Computed values

## B1 potassium fluoride, +2.4% biaxial strain parallel to (001)
PBE0@PBE results
computed lowest direct band-gap energy E_dir: 8.930 eV
measured: unstrained KF (rocksalt, Fm-3m): band gap = 10.7 eV

## CaHCl in P63/mmc
HSE03 results
computed lowest direct band-gap energy E_dir: 4.596 eV

## rutile-type silica
DFT (PBE) results
computed lowest direct band-gap energy E_dir: 5.116 eV
measured: optical gap = 8.75 eV (single crystal, 290 K, optical absorption threshold)

## Ta2O5 in Cmmm
GW (G0W0 from PBE) results
computed lowest direct band-gap energy E_dir: 4.041 eV
measured: Ta2O5 (Amm2): band gap = 4.0 eV (powder, diffuse reflectance)

## Hf2ZrS6 in P-3m1, -0.75% biaxial strain in the (0001) plane
HSE06@PBE results
computed lowest direct band-gap energy E_dir: 2.641 eV

## BInP₂ in P4̄m2, +3% biaxial strain parallel to (001)
hybrid DFT (HSE06) results
computed lowest direct band-gap energy E_dir: 1.154 eV

## strontium aluminum tantalate in P4/mmm, in the Sr₂ScTaO₆ lattice
DFT (r2SCAN) results
computed lowest direct band-gap energy E_dir: 2.272 eV

## MgO₄Zn₃ in Cm
DFT (PBE) results
computed lowest direct band-gap energy E_dir: 1.282 eV
measured: MgO4Zn3 (alloy, P63mc): band gap = 3.83 eV (film, optical absorption)

## AgBiCl₄, two-dimensional crystal, in the NaBiCl₄ lattice
HSE06@PBE results
computed lowest direct band-gap energy E_dir: 3.057 eV

## Sb2Te3, sheet
optB88-vdW results
remark: doubtful
computed lowest direct band-gap energy E_dir: 0.952 eV

## O₆Si₂Sn in C2, +1.6% biaxial (001) strain at constant perpendicular cell length
PBE0@PBE results
computed lowest direct band-gap energy E_dir: 6.184 eV

## MgO₂Zn in P6̄m2, -1% biaxial strain parallel to (101̄0)
HSE06@PBE results
computed lowest direct band-gap energy E_dir: 3.851 eV
measured: MgO2Zn (alloy, P63mc): band gap = 4.5 eV (film)

## GeSi4C5 in R3m, +3% biaxial strain in the (0001) plane, other dimensions held
DFT (r2SCAN) results
computed lowest direct band-gap energy E_dir: 3.428 eV

## Si₅Sn in P2₁/m, -2% biaxial strain parallel to (001)
r2SCAN+rVV10 results
remark: doubtful: the gap is so narrow that the bands may be crossed or inverted
computed lowest direct band-gap energy E_dir: 0.084 eV

## SSeSn, two-dimensional crystal, in-plane strain: +1.6%, biaxial
hybrid DFT (HSE06) results
computed lowest direct band-gap energy E_dir: 2.220 eV

## cubic O₃SnTi
HSEsol results
computed lowest direct band-gap energy E_dir: 2.012 eV

## cubic barium zirconate in Pm3̄m, starting from the Amm2 structure
GW (G0W0 from PBE) results
computed lowest direct band-gap energy E_dir: 4.852 eV
measured: smallest direct gap = 5.3 eV (cubic perovskite, Gamma-Gamma)

## GaBNAs in P-6m2, on the lattice of AlBNAs
HSE06@PBE results
computed lowest direct band-gap energy E_dir: 1.040 eV

## In2O3 in Pbcn, +0.5% biaxial strain in the (001) plane
PBE0@PBE results
computed lowest direct band-gap energy E_dir: 3.092 eV
measured: In2O3 (Ia-3): optical gap = 3.75 eV (undoped)

## K₂NbO₆Ta in P4/mmm
GW (G0W0 from PBE) results
computed lowest direct band-gap energy E_dir: 2.950 eV

## Al₃As₃In₂P₂ in Imm2, in the Ga₂Al₃P₂As₃ lattice
DFT (PBEsol) results
computed lowest direct band-gap energy E_dir: 1.245 eV

## indium nitride
r2SCAN+D3(BJ) results
remark: doubtful: the gap is so narrow that the bands may be crossed or inverted
computed lowest direct band-gap energy E_dir: 0.031 eV
measured: band gap = 0.7 eV (photoluminescence)

## Mg₃N₄Zn₃ in P2/m
hybrid DFT (HSE06) results
computed lowest direct band-gap energy E_dir: 1.832 eV

## aluminum antimonide, +3% biaxial (111) strain at constant perpendicular cell length
HSE06@PBE results
computed lowest direct band-gap energy E_dir: 1.533 eV
measured: unstrained AlSb (zincblende, F-43m): smallest direct gap = 2.3 eV (0 K, at zone centre)